Calculated properties

We ran PET-OMat-S (machine-learned potential) on In2AsP (Pmc21) and found that its mean atomic volume is 28.0 Å3/atom. We ran MACE-MPA-0 (machine-learned potential) on the Nb-Ru compound Nb$_{7}$Ru (Im$\bar{3}$m) (uniaxially strained by +1.5% along [001]) and found that its mean atomic volume is 17.6 Å3/atom. We ran GGA-PBEsol on PuIn3 (P4/mmm) (+0.8% biaxial strain in the (001) plane) (remark: not the ground state) and found that its mean atomic volume is 24.2 Å3/atom. When Ta3Ge (I-4) (+1.5% biaxial strain in the (001) plane) is calculated with GGA-PBEsol, the mean atomic volume is 17.3 Å3/atom. When Ga3B2As5 (Imm2) is calculated with HSE, the mean atomic volume is 18.7 Å3/atom. We ran r²SCAN on URhGa5 (P4/mmm) (+1.6% uniaxial strain along [100]) and found that its mean atomic volume is 17.8 Å3/atom. When the Pt-Cu-Al compound Pt$_{2}$Cu$_{3}$Al$_{5}$ (P4/mmm) (uniaxially strained by +2.4% along [110]) is calculated with r²SCAN, the mean atomic volume is 13.7 Å3/atom. When the La-Cd-Sn compound La$_{5}$Cd$_{2}$Sn (I4/mcm) is calculated with GGA-PBEsol, the mean atomic volume is 30.3 Å3/atom. When the lead tin telluride PbSnTe$_{2}$ (P4/mmm) is calculated with PET-MAD-S 1.6 (machine-learned potential), the mean atomic volume is 33.8 Å3/atom. We ran r²SCAN on Au$_{2}$Ba$_{2}$STeF$_{2}$ (P4mm) and found that its mean atomic volume is 22.7 Å3/atom. When ordered Cd$_{0.75}$Hg$_{0.25}$S (R3m) (+2% (11$\bar{2}$0) biaxial strain) is calculated with AM05, the mean atomic volume is 25.3 Å3/atom. We ran HSE06+D3(BJ) on PAt$_{3}$ (R$\bar{3}$) (+1.5% (0001) biaxial strain) and found that its mean atomic volume is 37.5 Å3/atom. When MgSc3S (Cmmm) is calculated with r²SCAN, the mean atomic volume is 23.0 Å3/atom. When Zn$_{2}$Cd$_{3}$Te$_{4}$Se (Cm) (at 6 GPa) is calculated with GGA-PBEsol, the mean atomic volume is 27.3 Å3/atom. We ran r²SCAN on L12 InAg$_{3}$ (uniaxially strained by +2.4% along [111]) and found that its mean atomic volume is 18.6 Å3/atom. In the lab, unstrained InAg3 (Pm-3m) shows a volume of 17.79 Å³/atom (diffraction). When CClN (I4mm) (at 3 GPa) is calculated with r²SCAN+rVV10, the mean atomic volume is 18.3 Å3/atom. Experiment gives CClN (Pmmn) at ambient pressure a volume of 21.63 Å³/atom (diffraction). We ran PET-MAD-S 1.6 (machine-learned potential) on TaCsAs$_{2}$O$_{8}$ (C2/m) (-0.5% (010) biaxial strain) and found that its mean atomic volume is 17.8 Å3/atom. We ran PET-MAD-S 1.6 (machine-learned potential) on WAlO4 (Pmmm) and found that its mean atomic volume is 10.2 Å3/atom. In the lab, WAlO4 (C2/m) shows a volume of 9.78 Å³/atom (diffraction). We ran rev-vdW-DF2 on the tungsten chromium oxide W$_{3}$CrO$_{12}$ (Cm) (at 15 GPa) and found that its mean atomic volume is 12.6 Å3/atom. We ran DFT-LDA on Cl (I4/mmm) and found that its mean atomic volume is 20.4 Å3/atom. When Cl (Cmce) is measured, the volume is 29.05 Å³/atom (diffraction). When C$_{4}$H$_{8}$N$_{2}$Te$_{4}$ (C2/m) is calculated with HSE06+D3(BJ), the mean atomic volume is 15.3 Å3/atom. We ran rVV10 on CSe$_{2}$ (P4$_{2}$/mnm) (P41212 starting geometry) and found that its mean atomic volume is 29.5 Å3/atom. When the Rb-K-Pb-Bi compound RbKPb$_{2}$Bi$_{2}$ (P3m1) is calculated with HSE, the mean atomic volume is 41.6 Å3/atom. We ran PET-MAD-S 1.6 (machine-learned potential) on ordered Cd$_{0.75}$Zn$_{0.25}$S (R$\bar{3}$m) and found that its mean atomic volume is 19.2 Å3/atom.